DFT-HSE06 gives the barium cerium actinium nitride BaCeAcN3 [P21/m] a calculated least direct gap of 1.88 eV, a calculated band gap with spin-orbit coupling of 1.81 eV and a calculated least direct gap with spin-orbit coupling of 1.81 eV. r²SCAN+rVV10 predicts that the calcium gold scandium telluride CaAuScTe3 [P21/m] has a calculated least direct gap of 0.25 eV and a calculated band gap with spin-orbit coupling of 0.08 eV. r²SCAN+rVV10 gives the barium lanthanum copper selenide BaLaCuSe3 [Pnma] a calculated least direct gap of 1.39 eV. DFT-HSE06 predicts that the sodium mercury rhenium oxide NaHgReO4 [Cmcm] has a calculated least direct gap of 3.52 eV, a calculated band gap with spin-orbit coupling of 3.35 eV and a calculated least direct gap with spin-orbit coupling of 3.52 eV. DFT-HSE06 predicts that AgBi2CuO2S2 [P-4m2] has a calculated least direct gap of 1.66 eV, a calculated band gap with spin-orbit coupling of 1.07 eV and a calculated least direct gap with spin-orbit coupling of 1.32 eV. DFT-HSE06 gives LaCrPoO6 [P-31c] a calculated least direct gap of 2.12 eV and a calculated band gap with spin-orbit coupling of 2.08 eV. DFT-HSE06 predicts that scandium niobate [C2/m] has a calculated least direct gap of 5.32 eV and a calculated band gap with spin-orbit coupling of 4.81 eV. When ScNbO4 (monoclinic wolframite-type, P2/c) is measured, the band gap is 4.8 eV (powder, UV-vis diffuse reflectance). DFT-HSE06 predicts that silicon dioxide [P-1] has a calculated least direct gap of 7.66 eV and a calculated band gap with spin-orbit coupling of 7.63 eV. When SiO2 (P42/mnm) is measured, the optical gap is 8.75 eV (single crystal, 290 K, optical absorption threshold). When SiO2 (phase not stated) is measured, the band gap is 9.0 eV (300 K). DFT-HSE06 gives the cesium sodium molybdenum fluoride CsNa2MoF6 [P21/c] a calculated least direct gap of 3.93 eV. DFT-r2SCAN gives Y4MnOSe6 [P63mc] a calculated least direct gap of 2.00 eV. DFT-HSE06 gives LiLaSe2 [R-3m] a calculated least direct gap of 3.21 eV and a calculated band gap with spin-orbit coupling of 2.33 eV. r²SCAN+rVV10 gives SrAs2S4 [Cc] a calculated least direct gap of 2.04 eV. DFT-HSE06 predicts that Na3Cr(BO3)(PO4) [P21/m] has a calculated least direct gap of 5.17 eV. DFT-HSE06 gives the calcium rhodium oxide Ca4RhO6 [R-3c] a calculated least direct gap of 1.46 eV. DFT-HSE06 predicts that CeAmZr2O7 [Imma] has a calculated least direct gap of 2.49 eV. DFT-HSE06 gives the yttrium molybdenum oxide Y2Mo4O15 [P21/c] a calculated least direct gap of 4.86 eV and a calculated band gap with spin-orbit coupling of 4.80 eV. As measured, it has a band gap of 3.5 eV (monoclinic, powder, UV-vis diffuse reflectance). DFT-HSE06 predicts that cubic double perovskite Sr2CrNbO6 has a calculated least direct gap of 3.60 eV. DFT-HSE06 gives the lithium barium rhodium oxide LiBa3RhO6 [C2/c] a calculated least direct gap of 1.41 eV. DFT-HSE06 predicts that C12H10CuN12 [P-1] has a calculated least direct gap of 3.82 eV. DFT-HSE06 predicts that the sodium lithium plutonium selenide Na3LiPu2Se6 [C2/m] has a calculated least direct gap of 1.39 eV. DFT-r2SCAN gives RbLiSeF6 [P312] a calculated least direct gap of 4.86 eV. DFT-HSE06 predicts that the radium nickel neptunium oxide Ra2NiNpO6 [Fm-3m] has a calculated least direct gap of 3.42 eV. DFT-HSE06 predicts that C5H4AgF3N2O3S [C2/c] has a calculated least direct gap of 3.09 eV and a calculated band gap with spin-orbit coupling of 3.07 eV. DFT-HSE06 gives La2MgIrO6 [R-3] a calculated least direct gap of 1.39 eV.